DFT (r2SCAN) gives a neutral Te vacancy in LaTeO4F (C2/m) (28-atom cell) a total magnetization of the cell of 2 μB and a maximum local spin moment of 0.680 μB.

hybrid DFT (HSE06) predicts that rhombohedral Sn<sub>2</sub>Ge<sub>3</sub>Se<sub>2</sub>Te<sub>3</sub> (R3m) has a theoretical max. energy gap near E<sub>F</sub> of 0.413 eV and a theoretical energy separation between the highest filled and lowest empty states of 0.413 eV.

r2SCAN+SOC gives monoclinic MoW<sub>3</sub>Ge<sub>2</sub>Si<sub>6</sub> (C2/m) a density of states within about 0.4 eV of the Fermi energy of 0.122 states/eV per atom.

r2SCAN+rVV10 gives triclinic Ba<sub>4</sub>Te<sub>2</sub>PS<sub>7</sub> (P1) (widely separated impurity pair) a theoretical max. energy gap near E<sub>F</sub> of 0.546 eV and a theoretical energy separation between the highest filled and lowest empty states of 0.546 eV.

DFT (r2SCAN) predicts that substitutional Nb on the Mo site in trigonal MoTiSi<sub>3</sub>C<sub>5</sub> (P3m1) (substituted fraction x = 1/4) (remark: doubtful: the average over energy may be far from the value at the Fermi level itself, and can even change the other way) has a density of states within about 0.4 eV of the Fermi energy of 0.275 states/eV per atom.

hybrid DFT (HSE06) gives the (10-10) facet of rhombohedral PtMnF<sub>6</sub> (R-3) (6.0 Å thick film) (remark: not the ground state) an ionization energy of 8.41 eV.

mBEEF predicts that the (10-10) facet of hexagonal OsScGe (P-62m) (18.0 Å thick film) has a density of states within about 0.2 eV of the Fermi energy of 0.379 states/eV per atom.

Measurements on Bi2O2Se (I4/mmm) find an ionisation energy of 5.1 eV (n-type, valence band level). hybrid DFT (HSE06) gives the (100) surface of Bi2O2Se (C2/c) (8.3 Å film) an ionization energy of 4.99 eV.

Experimentally, bulk CuRb2Cl2Br2 (Cmce) has an optical gap of 1.88 eV (powder, called the band gap by the source). hybrid DFT (HSE06) gives the (001) facet of orthorhombic CuRb<sub>2</sub>Cl<sub>2</sub>Br<sub>2</sub> (Cmce) (3.6 Å thick film) a theoretical E<sub>gap</sub> of 2.69 eV.

MACE-MPA-0 (machine-learned potential) gives substitutional Hf on the Ta site in tetragonal Ir<sub>2</sub>MnTa (P4/mmm) (substituted fraction x = 1/8) a ΔE<sub>sub</sub> of -0.60 eV.

DFT-PBEsol gives substitutional Ge on the Ga site (next to 4 N) in monoclinic Al<sub>2</sub>Ga<sub>3</sub>N<sub>4</sub>P (Cm) (substituted fraction x = 1/9) a density of states within about 0.4 eV of the Fermi energy of 0.144 states/eV per atom.

SCAN+rVV10 gives Se substituting for P in BaIrP (P213) (1 in 8) (remark: doubtful: it includes the strain energy of another functional's geometry) a ΔE<sub>sub</sub> of 0.34 eV.

r2SCAN+rVV10 gives orthorhombic Al<sub>2</sub>ZnCu<sub>3</sub> (Imma) a density of states within about 0.4 eV of the Fermi energy of 0.168 states/eV per atom.

MACE-MPA-0 (machine-learned potential) gives a neutral Zn vacancy (site 2 of 6) in Zn2SSe (Cm) (24-atom cell, from the pure elements) a formation energy of 2.94 eV.

hybrid DFT (HSE06) predicts that substitutional Se on the vanadium site in zircon-type VScO<sub>4</sub> (I4<sub>1</sub>/amd) (substituted fraction x = 1/6) (remark: doubtful: it includes the strain energy of another functional's geometry) has a ΔE<sub>sub</sub> of 8.48 eV.

hybrid DFT (HSE06) predicts that the neutral point defect Vac_I (site 1 of 2) in NaYIn2I6 (R3) (30 atoms/cell) has a theoretical max. energy gap near E<sub>F</sub> of 1.585 eV, a theoretical energy separation between the highest filled and lowest empty states of 0.842 eV, a total magnetization of the cell of 1 μB and a maximum local spin moment of 0.137 μB.